Q: What does DFT (PBE) give for trigonal PbSi5C3Ge3 [P3m1, No. 156]?
A: The volume is 17.3 A^3/atom.

Q: What does DFT (PBEsol) give for tetragonal KBiF6 [P4_2/mcm, No. 132]?
A: The lattice constant a is 5.407 Å, the unit-cell edge length c is 9.767 Å, the ρ is 4.210 g cm⁻³, the average nearest-neighbor distance ⟨d_NN⟩ is 2.091 Å, the distance from fluorine to the closest atom in its first coordination shell is 2.016 Å and the distance from fluorine to the furthest atom in its first coordination sphere is 2.026 Å.

Task: estimate the LAK result for rhombohedral Li4TaIr3O8 [R-3m, No. 166].
Answer: magnetic moment 0.12 Bohr magnetons per atom

Measurements on SnO2 (P42/mnm) find a volume of 11.91 Å³/atom (diffraction).
Task: estimate the DFT (PBE) result for rhombohedral SnO2 [R32, No. 155].
Answer: volume 27.0 A^3/atom

Q: What does DFT (PBEsol) give for trigonal Ti2Si3C5 [P3m1, No. 156] (pressurized to 5 GPa) (remark: doubtful)?
A: The total (electronic + ionic) dielectric constant is 18.0.

Task: estimate the PBE+D3(BJ) result for In3GaSe2S2 [P3m1].
Answer: CBM effective mass 0.12 mₑ

Task: estimate the PW91 result for tetragonal TaSbO5 [I4mm, No. 107] (remark: doubtful).
Answer: m_h* (harmonic average over directions) 1.536 mₑ

Task: estimate the r2SCAN meta-GGA result for hexagonal Cr4ZnSiC2 [P-6m2, No. 187] (+1.6% (0001) biaxial strain).
Answer: density of states N(E) averaged over approximately E_F ± 0.2 eV 0.604 states/eV per atom